Within PBEsol, RuNi5Sn2 in I4/mmm is found to have a magnetic moment of 0.17 μ_B/atom.
ZrNbAl3Ga in R3m was studied in SCAN+rVV10, where its electronic DOS in a window of about ±0.4 eV centered on the Fermi energy equals 0.378 states/eV per atom and its mixing energy relative to ZrNbAl4 and ZrNbGa4 in the F-43m structure equals -38.52 meV atom⁻¹.
Hf3N4 (trihafnium tetranitride) in R-3m was studied in PBEsol, where its calculated minimum vertical band gap equals 1.407 eV. Experimentally, Hf3N4 (I-43d) has a band gap of 1.8 eV (at an unstated temperature, by x-ray absorption and emission).
Within PET-OMat-S (machine-learned potential), TiNbGaC in P-3m1 is found to have a polycrystalline shear modulus in the Voigt-Reuss-Hill approximation of 100.6 GPa, a VRH Young's modulus of 248.0 GPa, a C11 of 283.5 GPa, a C12 of 84.40 GPa, a C13 of 98.53 GPa and a C33 of 262.8 GPa.
Ru2NiCu in R-3m was studied in AM05 (remark: doubtful: it includes the strain energy of another functional's geometry), where its enthalpy of formation equals 0.24 eV per atom.
Within HSE06, VCu3 in Pm-3m is found to have a volume of 13.3 Å³ per atom.
TiTe2Se in P2_1/m was studied in vdW-DF3-opt2 (remark: doubtful: it includes the strain energy of another functional's geometry), where its mixing energy relative to TiSe3 and TiTe3 in the P21/m structure equals -23.79 meV atom⁻¹.
Within HSE06, Y4InZn in P4/mmm is found to have a lowest zone-center optical phonon frequency (negative if imaginary) of 63.83 cm⁻¹.
Within PBEsol, Ca5STe4 in I-4m2 is found to have an enthalpy of formation of -1.48 eV per atom.
Au2In2Sb in P-3m1 was studied in MS-B86bl, where its calculated VBM–CBM gap equals 0.00 eV.
Cs3BO3 (cesium orthoborate) in P6_3/m was studied in PBEsol (remark: doubtful), where its average high-frequency dielectric constant equals 2.587 and its static refractive index n(0) averaged over directions equals 1.608.
Within PBEsol, NaDyS2 in R-3m (-2% biaxial strain parallel to (11-20)) is found to have a lowest zone-center optical phonon frequency (negative if imaginary) of 127.6 cm⁻¹.